Simulation summary

r²SCAN gives tetragonal ScZr2MgN [No. 123] (biaxial ε_∥ = +1.6%, (001) plane) a volume of 18.7 Å3/atom.

TM gives BaNiBiO6 [P312] a volume of 15.4 Å3/atom.

SevenNet-l3i5 (machine-learned potential) predicts that tetragonal Mg4S2SeTe [No. 121] has a Voigt–Reuss–Hill shear modulus of 17.37 GPa, a Young's modulus (Voigt–Reuss–Hill average) of 46.07 GPa, a C11 of 61.17 GPa, a C12 of 37.05 GPa, a C13 of 37.18 GPa and a C33 of 54.30 GPa.

RS-DDH gives monoclinic In3SiCN3 [No. 6] a calculated band-gap energy of 1.67 eV.

GGA-PBEsol predicts that cubic LiTaIrGa [No. 216] has a m_h* (harmonic average over directions) of 0.292 mₑ, a Voigt–Reuss–Hill shear modulus of 92.29 GPa, a Young's modulus (Voigt–Reuss–Hill average) of 239.1 GPa, a C11 of 261.1 GPa and a C12 of 161.4 GPa.

r²SCAN predicts that trigonal SrAg2S2 [No. 164] has a calculated smallest valence-to-conduction band gap at the same k-point of 1.260 eV.

HSE gives tetragonal YScSi [No. 129] an E_f of -0.76 eV atom⁻¹.

Experimentally, PtO2 (P-3m1) has a band gap of 1.8 eV (nanostructure, quoted from Jin et al.). evGW@r2SCAN predicts that hexagonal PtO2 [No. 186] has a calculated band-gap energy of 3.23 eV.